Computed values

Ga6AsN5 (P31m) (+2.4% (0001) biaxial strain) was studied in HSE06@PBE, where its computed smallest direct gap equals 1.853 eV.
Within GGA-PBE, AgIn2 intermetallic (I4/mmm) (at 1.5 GPa) is found to have an a-axis lattice constant of 3.253 Å, a lattice parameter c of 12.76 Å, a density of 8.305 g cm⁻³, a mean nearest-neighbor separation of 3.032 Å, a smallest first-neighbour distance of indium of 3.032 Å and a longest center-to-vertex distance in the In coordination polyhedron of 3.344 Å.
α-vanadia (Pmmn) was studied in GGA-PBEsol, where its hole effective mass (harmonic mean over directions) equals 2.499 m_e.
ordered InSe0.75S0.25 (P3m1) (-0.75% (0001) biaxial strain) was studied in PBE+D3(BJ), where its computed band gap equals 0.6 eV.
Within GGA-PBE, NiCuAl2 intermetallic (P4/mmm) is found to have a density of electronic states g(E) within roughly 0.2 eV on either side of the Fermi level of 0.238 states/eV per atom and a mean Fermi speed of 8.943 10⁵ m/s.
Within vdW-DF-C09, Ru5Pt3 intermetallic (P-6m2) (-2% (0001) biaxial strain) is found to have a density of electronic states g(E) within roughly 0.2 eV on either side of the Fermi level of 1.053 states/eV per atom.
Within HSEsol, Cu2AlGaO4 (copper aluminum gallium oxide) (P-3m1) is found to have a computed band gap of 2.6 eV. When CuAl0.5Ga0.5O2 (alloy, R-3m) is measured, the band gap is 2.84 eV (optical absorption).
Within GGA-PBEsol, alpha-quartz germanium oxide (P3221) (+1.5% (11-20) biaxial strain) is found to have a computed band gap of 3.1 eV. As measured, unstrained GeO2 (hexagonal, quartz type, P3121) has a band gap of 6.6 eV.
Within PET-OMat-S (machine-learned potential), MoFeCuIn intermetallic (P4mm) is found to have a formation energy of 0.4 eV per atom.
ScZnAlO4 (R3m) (-3.6% biaxial strain in the (0001) plane) was studied in GGA-PBE, where its computed smallest direct gap equals 3.247 eV.
Within LDA, CdS (cadmium(II) sulfide) (P3m1) is found to have an electron band mass of 0.11 m_e. Measurements on CdS (P63mc) find an electron mass of 0.21 m_e (average weighted mass).
Within PET-OMat-S+D3(BJ) (machine-learned potential), MoW3S4Se4 (P3m1) (uniaxially strained by +2.4% along [1-100]) is found to have a volume of 19 A^3/atom.
Within optB88-vdW, ReTi3S5Se3 (P3m1) (with the lattice vectors of Mo3ReS5Se3) is found to have a total magnetic moment per atom of 0.0 μ_B/atom.
BaPbZr2O6 (barium lead zirconium oxide) (P4/mmm) was studied in LDA, where its computed smallest direct gap equals 3.398 eV.
hcp Ag (P63/mmc) (-3.6% biaxial strain in the (0001) plane, other dimensions held) was studied in GFN1-xTB (tight binding), where its total energy per atom referenced to zero strain equals 43.20 meV atom⁻¹ and its mean in-plane stress (negative in compression) equals -11.49 GPa.
Within GGA-PBE, β-trilithium vanadate (uniaxially strained by -0.8% along [010]) is found to have a longest center-to-vertex distance in the V coordination polyhedron of 1.732 Å and a mean ε_trans of 0.235 %.
Within GGA-PBE, YTi4Cu3O12 (yttrium titanium copper oxide) (Im-3) (uniaxially strained by +1.6% along [111]) is found to have an a-axis lattice constant of 7.488 Å, a density of 5.246 g cm⁻³, a mean nearest-neighbor separation of 2.011 Å, a smallest first-neighbour distance of copper of 2.007 Å, a longest center-to-vertex distance in the Cu coordination polyhedron of 2.040 Å and a mean ε_trans of -0.486 %.
VTi3Si2Ge2 (Pmmm) (+1.6% (001) biaxial strain) was studied in r²SCAN, where its longest center-to-vertex distance in the V coordination polyhedron equals 2.897 Å.
Au2Sc2O3Se3 (C2) (uniaxially strained by -0.5% along [100]) was studied in GGA-PBEsol, where its volume equals 18 A^3/atom.
Within MACE-MPA-0 (machine-learned potential), MnTiAsBi (P3m1) is found to have a B_0 of 68 GPa.
cubic perovskite PbSnO3 (Pm-3m) (at 2 GPa) was studied in GGA-PBEsol, where its volume equals 13 A^3/atom. In experiments on PbSnO3 (Fd-3m) at ambient pressure, the volume is 15.39 Å³/atom (diffraction).
Within GGA-PBE, ScZnTlC2 (P-4m2) (remark: doubtful) is found to have a density of electronic states g(E) within roughly 0.2 eV on either side of the Fermi level of 0.235 states/eV per atom.
Within r²SCAN, ThTiB4 (thorium titanium boride) (Cmmm) is found to have a volume of 11 A^3/atom.
Nb4C3Hf (P63/mmc) (-3% (0001) biaxial strain) was studied in GGA-PBEsol, where its strain perpendicular to the (0001) plane equals 1.980 %.
Co3Ag intermetallic (Pmmm) (-1.5% (001) biaxial strain) was studied in PET-OMat-S (machine-learned potential), where its volume equals 13 A^3/atom.
Within LDA, ordered GaSb0.5As1.5 (Imm2) (remark: doubtful: it includes the strain energy of another functional's geometry) is found to have a formation energy of 0.0 eV per atom.
Pb4SnSe5 (I4/mmm) was studied in GFN1-xTB (tight binding), where its G_Hill equals 47.11 GPa, its Hill-averaged Young's modulus equals 121.8 GPa, its elastic modulus C11 equals 164.2 GPa, its elastic modulus C12 equals 129.2 GPa, its elastic modulus C13 equals 1.62 GPa and its elastic modulus C33 equals 288.5 GPa.
Within LDA, Li2Y intermetallic (Fd-3m) (with the lattice vectors of Li2Ca) is found to have a ν_VRH of 0.287, a longitudinal sound speed in the polycrystalline material of 3.396 km s⁻¹, a S-wave velocity of the polycrystalline material of 1.854 km s⁻¹ and a Debye characteristic temperature from elastic data of 209.0 K.
CaMg2Bi2 (P-3m1) (+1% uniaxial strain along [1-100]) was studied in r2SCAN0, where its computed band gap equals 1.9 eV.
FeNiB2 (iron nickel boride) (I-4m2) (-1.2% (001) biaxial strain) was studied in PET-OMat-S (machine-learned potential), where its volume equals 8 A^3/atom.
Within r²SCAN, an atomically thin sheet of ordered W0.5Mo0.5S2 (uniaxial strain of +2% in the sheet plane, transverse to the shortest primitive vector) is found to have a hole effective mass (harmonic mean over directions) of 2.131 m_e, a total energy per atom referenced to zero strain of 4.784 meV atom⁻¹ and a 2D uniaxial stress σ (positive in tension) of 2.645 N/m.
Ti3SiC4 (P-43m) was studied in r²SCAN, where its hole effective mass (harmonic mean over directions) equals 1.317 m_e.